Computed values

| Compound | Space group | System | Method | Remark | Result | lab value |
|---|---|---|---|---|---|---|
| PbCdS$_{2}$ | I4/mcm | pressure: 3 GPa | r2SCAN | - | calculated direct band gap 0.278 eV | - |
| body-centered cubic Rb | - | - | PBEsol | - | compression modulus 3 GPa | bulk modulus 2.66 GPa (298 K, isothermal) |
| InAl$_{3}$As$_{4}$ | Amm2 | under biaxial strain of -0.5% in the (010) plane | PBEsol | - | atomic volume 24.0 Å3/atom | - |
| CuNiF$_{4}$ | Cmmm | - | WC | - | magnetic moment 0.33 μ_B/atom | - |
| ZrVCSi | R3m | on the lattice of ZrTaCSi | r2SCAN | - | magnetic moment 0.25 μ_B/atom | - |
| TaTiN$_{2}$ | P-6m2 | - | PBE | - | calculated density 10.25 g/cc; mean nearest-neighbour (NN) spacing 2.190 Å; lattice constant a 2.932 Å; lattice parameter c 5.589 Å; avg. NN distance at the Ti site (6 neighbors) 2.185 Å | - |
| TaNbN$_{2}$ | P3m1 | - | PET-MAD-S 1.6 (machine-learned potential) | - | polycrystalline shear modulus in the Voigt-Reuss-Hill approximation 62.40 GPa; VRH Young's modulus 172.2 GPa; elastic tensor component C$_{11}$ 288.4 GPa; elastic tensor component C$_{12}$ 194.2 GPa; elastic tensor component C$_{13}$ 163.7 GPa; elastic tensor component C$_{33}$ 619.0 GPa | - |
| HfZrO4 | Cmmm | +1.5% biaxial strain in the (001) plane | SevenNet-l3i5 (machine-learned potential) | - | atomic volume 13.3 Å3/atom | - |
| hexagonal YAlO$_{3}$ | - | - | PBEsol | - | calculated density 4.665 g/cc; mean nearest-neighbour (NN) spacing 1.931 Å; lattice constant a 3.444 Å; lattice parameter c 11.36 Å; avg. NN distance at the Y site (6 neighbors) 2.240 Å | a = 3.678, c = 10.52 Å (hexagonal); YAlO3 (orthorhombic perovskite, Pnma): density 5.35 g/cm³ |
| HfO$_{2}$ | C2/m | +1.6% biaxial (100) strain at constant perpendicular cell length | PET-OMAD-S (machine-learned potential) | - | strain-induced change in total energy 9.141 meV per atom; ⟨σ$_{∥}$⟩ (tension positive) 6.176 GPa | - |
| HgZn | P4/mmm | - | r2SCAN | - | atomic volume 19.5 Å3/atom | - |
| MoCoNi | I4mm | - | PBE | - | calculated bandgap 0.00 eV | - |
| SnSi$_{5}$Ge$_{6}$ | Pmm2 | -1.5% [100] uniaxial strain, lateral dimensions fixed | GFN1-xTB (tight binding) | - | calculated bandgap 0.18 eV | - |
| Mg$_{6}$GaSb | Pmm2 | at the lattice parameters of Ag$_{6}$GaSb | PBEsol | - | DOS near E$_{F}$ (about ±0.2 eV) 0.368 states/eV per atom | - |
| MoReS$_{2}$Se$_{2}$ | P3m1 | - | r2SCAN+rVV10 | - | DOS near E$_{F}$ (about ±0.2 eV) 0.505 states/eV per atom | - |
| wurtzite GaN | P6$_{3}$mc | - | PBE | - | min. optical phonon freq. at Γ (imag. as negative) 136.0 cm-1 | - |
| Li$_{2}$NbSe$_{2}$ | P-4m2 | under biaxial strain of +2.4% in the (001) plane | r2SCAN | - | atomic volume 21.0 Å3/atom | - |
| Ca$_{3}$WO$_{6}$ | R-3 | +2% biaxial (0001) strain at constant perpendicular cell length | CHGNet 0.3.0 (machine-learned potential) | - | strain-induced change in total energy 7.349 meV per atom; ⟨σ$_{∥}$⟩ (tension positive) 3.975 GPa | - |
| PtSi | Pm-3m | at the lattice parameters of CoSi | PBEsol | - | VRH Young's modulus 236.5 GPa; Poisson's ratio ν$_{H}$ in the Hill approximation 0.447 | - |
| nevskite (BiSe) | P-3m1 | -4.5% biaxial strain in the (0001) plane | GFN1-xTB (tight binding) | - | strain-induced change in total energy 26.14 meV per atom; ⟨σ$_{∥}$⟩ (tension positive) -3.585 GPa | - |
| Cu$_{2}$HgSiTe$_{4}$ | Aem2 | - | PBE0 | - | calculated bandgap 1.56 eV | - |
| SnSiSSe$_{3}$ | P3m1 | - | rev-vdW-DF2 | doubtful: it includes the strain energy of another functional's geometry | formation energy per atom -0.33 eV/atom | - |
| BaCa2Sn3O9 | P4/mmm | - | rigid-ion Morse (force field) | - | atomic volume 13.3 Å3/atom | - |
| In2Ga3AlSb6 | P3m1 | - | PBEsol | - | calculated density 5.387 g/cc; mean nearest-neighbour (NN) spacing 2.687 Å; lattice constant a 4.416 Å; lattice parameter c 21.84 Å; avg. NN distance at the Sb site (4 neighbors) 2.714 Å | - |
| Ga4Te2SeS | - | sheet | PBEsol | - | formation energy per atom -0.40 eV/atom | - |
| WMo | Cmmm | - | PBE | - | atomic volume 15.9 Å3/atom | - |
| HgAlGaSe$_{4}$ | I-4 | - | r2SCAN | - | harmonic average of the effective mass of holes over crystal directions 0.406 m_e | - |
| NaLiY2Te4 | Cm | - | LDA | - | harmonic average of the effective mass of holes over crystal directions 0.286 m_e | - |
| TiCd | Pm-3m | - | SCAN | doubtful: it includes the strain energy of another functional's geometry | relative energy vs. the P4/nmm polymorph 92.07 meV per atom | - |
| Al6PAs3Sb2 | Cm | at 4 GPa | PET-OMAD-S (machine-learned potential) | - | atomic volume 23.0 Å3/atom | - |
| CuAlO$_{2}$ | P3m1 | - | SevenNet-0 (machine-learned potential) | - | atomic volume 11.3 Å3/atom | CuAlO2 (R-3m): volume 10.04 Å³/atom (diffraction) |
| HfWSiPd | Pmmm | pressure: 2.5 GPa | SevenNet-l3i5 (machine-learned potential) | doubtful: it relaxed to a cell whose proportions differ from the given one's by over 8% | min. optical phonon freq. at Γ (imag. as negative) 75.05 cm-1 | - |